Computed values

Formula & Space group & Case & Method & Remark & Result & lab value \\
\hline
FeWS3Se & P3m1 & at 0.5 GPa & rev-vdW-DF2 & - & lattice constant a 3.219 Å; lattice constant c 11.64 Å; density 6.593 g/cm³; mean distance to the nearest neighbour 2.369 Å; shortest distance from Fe to its first shell of neighbours 2.269 Å; longest distance from Fe to its first shell of neighbours 2.270 Å & - \\
PdCoOSe & R3m & +1.5% uniaxial strain along [0001], other dimensions held & WC & - & calculated band gap 0.0 eV & - \\
LuYO3 & P3m1 & - & GGA-PBEsol & - & bulk modulus 160 GPa & - \\
Pt6GeSi2 & P31m & - & GGA-PBE & doubtful: it includes the strain energy of another functional's geometry & formation energy -0.5 eV per atom & - \\
HfVS4 & - & 2D form & GGA-PBE & - & work function 5.9 eV & - \\
SnGeSTe & R3m & - & GGA-PBEsol & without LO-TO splitting & highest zone-center phonon 193 cm⁻¹ & - \\
cubic ReO3 & Pm-3m & - & GGA-PBEsol & - & Drude plasma energy (mean over directions) 5.718 eV; resistivity times mean free path, ρλ (mean over directions) 13.17 10⁻¹⁶ Ω m² & plasma energy = 5.5 eV \\
PtS2 & - & 2D form, +4.8% biaxial strain in its plane & HSE06@PBE & - & electron affinity 4.7 eV & - \\
Mn5Ge3 & P63/mcm & on the lattice of Mn5Si3 & GGA-PBE & - & density of states within about 0.4 eV of the Fermi level 0.872 states/eV per atom; spin polarisation near the Fermi level -2.14 %; largest spin moment on one atom 2.741 μB & unstrained Mn5Ge3 (hexagonal D8_8 Mn5Si3-type, P63/mcm): ordered moment = 2.6 μB (for Mn, magnetometry) \\
2H-CaGe2 & - & - & r²SCAN & - & volume 23 Å³ per atom & - \\
Mo4Fe2C & Fd-3m & - & GGA-PBE & - & volume 13 Å³ per atom & - \\
InGaN2 & P-4m2 & - & rSCAN & without LO-TO splitting & highest zone-center phonon 633 cm⁻¹ & - \\
TiHfCN & R3m & +1% uniaxial strain along [11-20], other dimensions held & GGA-PBE & - & mean distance to the nearest neighbour 2.207 Å; shortest distance from Hf to its first shell of neighbours 2.255 Å; longest distance from Hf to its first shell of neighbours 2.269 Å & - \\
Na5H7Se4O18 & P-1 & +2.4% biaxial strain in the (010) plane & r²SCAN & - & calculated smallest direct gap 4.271 eV & - \\
VCrCl6 & - & 2D form, +1.5% biaxial strain in its plane & GGA-PBEsol & - & largest spin moment on one atom 2.871 μB; energy relative to the unstrained cell 1.871 meV/atom; mean in-plane stress, positive in tension 0.621 N/m & - \\
ZrSe2 & P21/c & - & GGA-PBEsol & - & volume 23 Å³ per atom & - \\
K4BePAs & R3m & +3.38% shear strain between [1-100] and [0001] & GGA-PBE & - & calculated band gap 1.0 eV & - \\
ω-Hf & - & - & rSCAN & - & density of states within about 0.2 eV of the Fermi level 0.698 states/eV per atom & - \\
Laves phase KBi2 & - & +3.6% biaxial strain in the (001) plane & revPBE & doubtful & density of states within about 0.2 eV of the Fermi level 0.597 states/eV per atom & - \\
SrTiGeO5 & P21/c & +2.4% biaxial strain in the (001) plane, other dimensions held & GGA-PBEsol & doubtful & hole mass (harmonic mean over directions) 2.558 m_e & - \\
Cu2SeSO8 & Amm2 & -3% biaxial strain in the (001) plane & GGA-PBEsol & - & longest distance from Se to its first shell of neighbours 1.694 Å; strain normal to the (001) plane 2.761 % & - \\
HfTiGe2 & P21/m & - & SevenNet-l3i5 (machine-learned potential) & - & lowest optical phonon at the zone centre (negative if imaginary) 90.66 cm⁻¹ & - \\
WS2 & P63/mmc & +3% uniaxial strain along [11-20] & RPBE & doubtful: it includes the strain energy of another functional's geometry & energy relative to the unstrained cell -2.923 meV/atom & - \\
W2MoSi6 & C222 & -3.6% biaxial strain in the (010) plane & DFT-LDA & - & lowest optical phonon at the zone centre (negative if imaginary) 161.6 cm⁻¹ & - \\
AuBr & P42/ncm & +1% uniaxial strain along [100] & HSE06@PBE & - & calculated smallest direct gap 2.424 eV & - \\
Si & - & - & GGA-PBE & - & bulk modulus 88 GPa & bulk modulus = 97.88 GPa (diamond) \\
TiWO5 & I4mm & at 12 GPa & GGA-PBE & - & volume 16 Å³ per atom & - \\
chalcopyrite-type ZnSnSb2 & - & -0.8% uniaxial strain along [001] & GGA-PBEsol & - & energy relative to the unstrained cell 0.241 meV/atom; uniaxial stress, positive in tension -0.306 GPa & - \\
CoPt3Ni2Cu6 & Pmm2 & -2.4% biaxial strain in the (100) plane & GGA-PBEsol & - & density of states within about 0.4 eV of the Fermi level 0.833 states/eV per atom; spin polarisation near the Fermi level -23.76 %; largest spin moment on one atom 1.582 μB; mean in-plane stress, positive in tension -6.506 GPa & - \\
WNiSi & Amm2 & +4.5% shear strain between [010] and [100] & GGA-PBEsol & - & density of states within about 0.4 eV of the Fermi level 0.616 states/eV per atom & - \\
Sn3N4 & P31c & - & GGA-PBEsol & - & lowest optical phonon at the zone centre (negative if imaginary) 56.86 cm⁻¹ & - \\
FeAs2CrP6 & C2/c & - & GGA-PBE & - & largest spin moment on one atom 1.700 μB & - \\